DFT results

SnO, sheet / PBE / electron affinity 2.31 eV
InBSb₂ (R3m) / PW91 / density of states within about 0.2 eV of the Fermi level 0.173 states/eV per atom / mean Fermi velocity 4.229 10⁵ m/s
RuCo₄Si₁₀ (C2/m) / PBE / computed band gap 0.00 eV
TlGaSb₂ (P4/mmm), in the TlGaBi₂ lattice / SCAN (remark: doubtful: the k-mesh, or the interpolation on it, may be too coarse) / density of states within about 0.2 eV of the Fermi level 0.427 states/eV per atom / mean Fermi velocity 6.858 10⁵ m/s
delta-WN (P-6m2), -1.5% biaxial strain in the (0001) plane / r²SCAN / volume 10.1 Å³/atom; vs lab value: unstrained WN (P-6m2): volume 10.23 Å³/atom (diffraction)
CdSn₃O₄ (Pmm2), under 1.5 GPa pressure / PBE+D3(BJ) / volume 16.5 Å³/atom
Zr₂MoN₃ (P3̄m1) / PBEsol / density of states within about 0.2 eV of the Fermi level 0.499 states/eV per atom
MgGeSn₂N₄ (C2) / PBE / shortest distance from Ge to its first shell of neighbours 1.908 Å / longest distance from Ge to its first shell of neighbours 2.159 Å
Ga7AlP3As5 (Cm), +3% uniaxial strain along [001], other dimensions held / PBE / energy relative to the unstrained cell 7.757 meV/atom / uniaxial stress, positive in tension 3.702 GPa
CoZn₂O₃ (Cmc2₁), spin polarisation off / revTPSS / density of states within about 0.4 eV of the Fermi level 0.428 states/eV per atom
GeSb₂SeTe₃ (Imm2), under 3 GPa pressure / r²SCAN / lattice constant a 5.852 Å / lattice constant b 5.955 Å / lattice constant c 11.75 Å / density 6.310 g/cm³ / mean distance to the nearest neighbour 2.757 Å
SnSiO₄ (Cmmm), under biaxial strain of +0.75% in the (001) plane / PBE (remark: without LO-TO splitting) / top optical phonon 787 cm-1
ZrNbMn (Imma) / SevenNet-0 (machine-learned potential) (remark: doubtful: it relaxed to a cell whose proportions differ from the given one's by over 8%) / volume 17.3 Å³/atom
SiO2 (P6222), -2.25% uniaxial strain along [0001] / PBE0 / computed smallest direct gap 8.411 eV; vs lab value: unstrained SiO2 (P42/mnm): optical gap 8.75 eV (single crystal, 290 K, optical absorption threshold)
MgSnO₂ (R3̄m) / WC / volume 12.8 Å³/atom
HfGeSi₂O₈ (C2) / PBEsol (remark: doubtful) / hole mass (harmonic mean over directions) 2.875 m_e
zinc indium selenide (Aem2) / PBEsol / lattice constant a 8.035 Å / lattice constant b 8.042 Å / lattice constant c 11.48 Å / density 5.471 g/cm³ / mean distance to the nearest neighbour 2.519 Å / shortest distance from Se to its first shell of neighbours 2.445 Å; vs lab value: ZnIn2Se4 (defect chalcopyrite, I-4): density 5.44 g/cm³
ErTaO2S2 (R-3m) / PBEsol (remark: doubtful) / density of states within about 0.2 eV of the Fermi level 0.849 states/eV per atom
CdZn₃O₄ (Pm) / SevenNet-0 (machine-learned potential) / volume 13.5 Å³/atom
copper monoselenide (P4/nmm), under uniaxial strain of -0.75% in the [100] direction / PBE+D3(BJ) / volume 18.0 Å³/atom; vs lab value: unstrained CuSe (P63/mmc): volume 19.31 Å³/atom (diffraction)
calcite-type vanadium borate, under biaxial strain of -1.2% in the (0001) plane / PET-OMat-S (machine-learned potential) / energy relative to the unstrained cell 2.946 meV/atom / mean in-plane stress, positive in tension -4.257 GPa
TiNbAlC (P6̄m2) / PBEsol / lattice constant a 3.051 Å / lattice constant c 13.80 Å / density 5.369 g/cm³ / mean distance to the nearest neighbour 2.304 Å
Ga4As3P (P-43m) / PBE / Poisson's ratio (Hill average) 0.239 / Vickers hardness (empirical estimate) 6.334 GPa / longitudinal speed of sound in a polycrystal 5.065 km/s / transverse speed of sound in a polycrystal 2.966 km/s / elastic Debye temperature 342.9 K
WMoSe3Te, sheet, +1.5% uniaxial strain along a shortest lattice vector / PBEsol / energy relative to the unstrained cell 2.255 meV/atom / uniaxial stress, positive in tension 1.582 N/m